Simulation summary

r2SCAN predicts that BaSrMo2O6 [Fm-3m, cubic] has a largest atom-resolved magnetic moment of 0.80 Bohr magnetons, a μ_0M_s of 0.00 T, an unsigned degree of spin polarisation at E_F of 0.00 % and an energy change from FM to the most stable non-FM ordering of -111 meV per magnetic atom. r2SCAN gives Tl2O3 [Ia-3, cubic] a bulk modulus B of 129 GPa. In experiments on it, the bulk modulus is 147 GPa (powder, equation of state). r2SCAN gives Nb6NiRh [Pm-3, cubic] a bulk modulus B of 203 GPa. diffusion Monte Carlo on cohesion (with LDA's fixed nodes, against r²SCAN) gives CaSiTeO6 [P312, trigonal] a ΔE_coh (DMC − DFT) of -0.18 eV/atom. r²SCAN+rVV10 predicts that Bi6TeO12 [R-3, rhombohedral] has a mass per unit volume of 8.97 g/cc, a decomposition energy (negative if stable) of 17 meV/atom and a cohesion energy of 4.05 eV/atom. derived from r²SCAN and from the RPA on formation and cohesion (on r²SCAN's orbitals) gives Zr8N5 [P-4m2, tetragonal] an absolute difference between the RPA and DFT formation energies of 0.085 eV/atom. r2SCAN gives CsYMnSe3 [Cmcm] a shear modulus of 16 GPa and a Young's modulus of elasticity of 40 GPa. r2SCAN gives the (110) face of V3Ga2N [P4132, cubic] a surface energy of 1.9 J m⁻². AFQMC on cohesion (with the RPA's size correction) gives BaMg2O3 [Immm] an AFQMC cohesive energy of 5.12 eV/atom and a ratio of the correlation contribution to the total cohesive energy of 34 %. r2SCAN gives Ba6N3Br2F [P-3m1, trigonal] a net magnetization of 0.0 μB/atom. r²SCAN+U predicts that MgNi2O4 [I41/amd, tetragonal] has an atomic volume of 10 Å^3/atom. r2SCAN predicts that the (100) face of Ta5NiRu6 [Immm, orthorhombic] (without spin polarization) has a work function Φ of 4.7 eV.